DFT results

| formula | symmetry | case | functional | result | experiment |
|---|---|---|---|---|---|
| FrRbK₂OI₂ | No. 107 | - | SCAN+rVV10 | formation energy per atom -1.62 eV per atom | - |
| h-boron nitride | No. 194 | - | evGW0@r²SCAN | calculated E_gap 6.16 eV | optical gap = 5.96 eV (deep-UV photoluminescence) |
| HfSi₃C₄ | No. 38 | - | LC-ωPBE | calculated Eg^dir 7.360 eV | - |
| Sr2ScNbO6 | R-3 | on the lattice of Sr2ScBiO6 | HSE | lowest zone-centre optic mode frequency (negative when imaginary) 13.45 cm-1 | - |
| zincblende indium mononitride | - | uniaxial strain ε = +1% along [110] | HSE | calculated E_gap 0.44 eV | unstrained InN (zincblende, F-43m): band gap = 0.61 eV (direct) |
| In2Al5As6P | R3m | - | GW (G0W0 from HSE06) | calculated Eg^dir 2.108 eV | - |
| CuAl2-type In₂Cu | - | - | DFT-LDA | lowest zone-centre optic mode frequency (negative when imaginary) 73.64 cm-1 | - |
| Ca₁₀CuAg | No. 139 | +2.4% equibiaxial strain in (110) | DFT-LDA | volume 34.5 Å3/atom | - |